Li₄Mg₂SiSn (Cmm2), -1% [001] uniaxial strain by MACE-MPA-0 (machine-learned potential) => energy difference ΔE with respect to the unstrained lattice 0.145 meV/atom, uniaxial tensile stress (negative in compression) -0.277 GPa
HgZn₂SeTe₂ (I4̄m2) by DFT-PBE => lowest optical phonon frequency at Γ (imaginary shown as negative) 27.13 cm^-1
B2 ZrCu, (001) biaxial strain, ε = -1.5% by DFT (LDA) => theoretical electronic band gap 0.00 eV
HfSeTe, 2D sheet, in-plane strain: +3.6%, biaxial by DFT-PBE => ionization energy 5.03 eV
tetragonal zirconium oxysulfide, (001) biaxial strain, ε = +1.5% by DFT-PBE => cell volume per atom 14.2 Å3/atom; vs experiment: unstrained ZrOS (P213): volume 15.40 Å³/atom (diffraction)
SnGe₃S₂Se₂ (Pm) by optB88-vdW => formation energy from the elements -0.43 eV/atom
VSnSe4, sheet, +1% uniaxial strain in its plane, at right angles to a shortest lattice vector, other dimensions held by DFT-PBEsol (remark: doubtful) => spin polarization near EF 49.17 %, maximum spin magnetic moment on a single atom 0.829 μB
ordered W₀.₇₅Mo₀.₂₅O₃ (Amm2) by DFT-PBEsol (remark: doubtful) => hole effective mass mh* harmonically averaged over directions 1.638 mₑ
Sr₇CaTi₈O₂₄ (Pm3̄m), (111) biaxial strain, ε = +1% by DFT-PBE => cell volume per atom 12.3 Å3/atom
molybdenum sulfide selenide (MoSeS) (P3̄m1), (0001) biaxial strain, ε = +1.2% by PBE+D3(BJ) => a 3.250 Å, length of lattice vector c 12.36 Å, ρ 6.080 g/cc, mean nearest-neighbour distance 2.453 Å, d_min(Se–first shell) 2.530 Å, longest Se–neighbour distance in the first coordination sphere 2.530 Å
LaSc₂N₃ (P3̄m1) by DFT-PBE => formation energy from the elements -1.56 eV/atom
TiSnSe₄, 2D sheet by DFT-PBE => vacuum work function 5.91 eV
SrPbZr₂O₆ (Pmm2), at 5 GPa by HSE06@PBE => theoretical direct gap Eg,dir 4.982 eV
VNbCN (P3m1), (112̄0) biaxial strain, ε = +3% by PET-OMat-S (machine-learned potential) => cell volume per atom 10.4 Å3/atom
In₂CoF₄ (I4/mmm) by DFT (LDA) => electronic DOS in a window of about ±0.2 eV centered on the Fermi energy 0.671 states/eV per atom, spin polarization near EF -98.50 %, maximum spin magnetic moment on a single atom 2.638 μB
carbon (C) (R3̄m) by DFT (LDA) (remark: doubtful: the cell is unstable against strain in DFT) => second-order elastic constant C11 1056 GPa, second-order elastic constant C12 199.1 GPa, second-order elastic constant C13 -3.17 GPa, second-order elastic constant C33 26.07 GPa, second-order elastic constant C44 -15.10 GPa
tin antimonide (SnSb) (P6/mmm) by DFT-r2SCAN => a 3.248 Å, length of lattice vector c 6.161 Å, ρ 7.092 g/cc, mean nearest-neighbour distance 3.080 Å, shortest Sn nearest-neighbor distance 3.080 Å; vs experiment: SnSb (B1, Fm-3m): density 6.94 g/cm³
niobium carbide (NbC) (P6̄m2), lattice parameters set to NbN values by DFT-PBE => lowest optical phonon frequency at Γ (imaginary shown as negative) 523.1 cm^-1
Sr₂MnRePb₄ (I4̄m2) by DFT (LDA) => electronic DOS in a window of about ±0.2 eV centered on the Fermi energy 0.793 states/eV per atom, spin polarization near EF -8.84 %, maximum spin magnetic moment on a single atom 3.259 μB
Pb2SO5 (C2/m) by DFT-r2SCAN => cell volume per atom 15.7 Å3/atom; vs experiment: volume 15.61 Å³/atom (diffraction)
Na3Mn2FeO6 (P-1) by PBE+U => net spin moment 0.00 μ_B/atom
MnS (I-4m2), -2.25% biaxial strain in the (001) plane by r²SCAN+rVV10 => net spin moment 0.00 μ_B/atom
ScIn₃Al₂N₆ (Cm), under +3.6% shear between [100] and [010] by DFT-PBEsol => mean nearest-neighbour distance 1.983 Å, d_min(In–first shell) 2.099 Å, longest In–neighbour distance in the first coordination sphere 2.191 Å
W2Sn2SeTe7 (P3m1) by vdW-DF2 => electronic DOS in a window of about ±0.4 eV centered on the Fermi energy 0.404 states/eV per atom
titanium disilicide (TiSi₂) (Fm3̄m) by MACE-MPA-0 (machine-learned potential) => cell volume per atom 16.6 Å3/atom; vs experiment: TiSi2 (Fddd): volume 14.14 Å³/atom (diffraction)
wurtzite indium nitride (P6₃mc), (112̄0) biaxial strain, ε = -1% by GFN1-xTB (tight binding) => cell volume per atom 17.2 Å3/atom; vs experiment: unstrained InN (P63mc): volume 15.39 Å³/atom (diffraction)
fcc titanium by DFT-PBE => cell volume per atom 17.3 Å3/atom; vs experiment: Ti (P63/mmc): volume 17.64 Å³/atom (diffraction)
Ti3AlC2 (P63/mmc), -1.5% biaxial strain in the (0001) plane by DFT-PBEsol => out-of-plane strain normal to (0001) 0.723 %
Sn₂TiTaO₆ (Pmm2), (001) biaxial strain, ε = +1% by optB88-vdW => electronic DOS in a window of about ±0.2 eV centered on the Fermi energy 0.391 states/eV per atom, energy difference ΔE with respect to the unstrained lattice 2.294 meV/atom, average of the two in-plane principal stresses (tension taken as positive) 2.839 GPa
NaLiNb2O6 (R3) by GLLB-SC => me* 1.59 mₑ
CdHgMg₂Se₄ (Pmm2) by PET-OMAD-S (machine-learned potential) => lowest optical phonon frequency at Γ (imaginary shown as negative) 24.47 cm^-1
SiGe (P-6m2), +0.8% biaxial strain in the (10-10) plane by GFN1-xTB (tight binding) => lowest optical phonon frequency at Γ (imaginary shown as negative) 48.30 cm^-1